DFT (PBEsol) run on TaTi (space group P3m1, No. 156), P = 3 GPa finished: lattice parameter a = 2.872 Å, c = 14.37 Å, density = 11.11 g/cc, nearest-neighbor distance averaged over all atoms = 2.853 Å, shortest Ta nearest-neighbour distance = 2.872 Å, longest Ta bond length in the first coordination shell = 3.007 Å
DFT (PBE) run on CdPtBa (space group P-6m2, No. 187) finished: elastic tensor component C13 = 25.21 GPa, elastic tensor component C33 = 48.70 GPa, elastic tensor component C44 = 17.49 GPa, VRH Poisson's ratio = 0.397
PET-OMAD-S (machine-learned potential) run on PdVGe (space group P4/nmm, No. 129) finished: atomic volume = 14.4 Å³/atom
DFT (PBE) run on ilmenite-type MnMgO3 (remark: not the ground state) finished: B_0 = 166 GPa
DFT-LDA run on CaCdZn10 (space group P6/mmm), +1.2% uniaxial strain along [11-20] finished: density of electronic states g(E) within roughly 0.4 eV on either side of the Fermi level = 0.336 states/eV per atom
DFT (PBE) run on hcp Ru (space group P63/mmc) finished: density of electronic states g(E) within roughly 0.2 eV on either side of the Fermi level = 0.781 states/eV per atom, average electron speed at the Fermi level = 6.697 10⁵ m/s
MACE-MPA-0 (machine-learned potential) run on Th2N2BrCl (space group P21/m, No. 11), (001) plane strained biaxially by -3% finished: ΔE vs. the undeformed cell = 16.61 meV atom⁻¹, mean in-plane stress (negative in compression) = -4.322 GPa
PET-OMAD-S (machine-learned potential) run on L12 Cu3Pd, (111) plane strained biaxially by +2% finished: atomic volume = 12.5 Å³/atom [observed: unstrained Cu3Pd (Pm-3m): volume = 12.56 Å³/atom (diffraction)]
EAM (force field) run on Fe2Pd3Co (space group Amm2, No. 38) finished: atomic volume = 13.3 Å³/atom
HSE06@PBE run on GeO (space group Cmce, No. 64) finished: computed energy gap = 2.68 eV
PW91 run on Al4NiRu2Mn (space group Cmmm, No. 65) (remark: doubtful: it includes the strain energy of another functional's geometry) finished: formation enthalpy = -0.58 eV per atom
PET-OMat-S (machine-learned potential) run on epsilon-Ag3Sn (space group Pmmn), +2.25% uniaxial strain along [100] finished: ΔE vs. the undeformed cell = 1.396 meV atom⁻¹, σ (uniaxial, tension positive) = 0.971 GPa
DFT-LDA run on ilmenite-type SnZnO3, ε_biax = +3% in the (0001) plane, all other strains zero finished: m_e* = 0.15 m_e
DFT (PBEsol) run on anti-Ruddlesden-Popper Ca4Sb2O (space group I4/mmm, No. 139) finished: computed energy gap = 0.80 eV
r2SCAN+rVV10 run on cubic AlNdO3 finished: largest on-site spin moment = 2.718 μB
DFT (PBEsol) run on Pb4GeSeTe4 (space group R3m, No. 160), (0001) plane strained biaxially by -1.6% finished: ΔE vs. the undeformed cell = 3.555 meV atom⁻¹, mean in-plane stress (negative in compression) = -1.127 GPa